Calculated properties

[PBEsol] K₂S (space group Fm3̄m): cell volume per atom = 32.6 Å³ per atom [lab value: volume = 33.65 Å³/atom (diffraction)]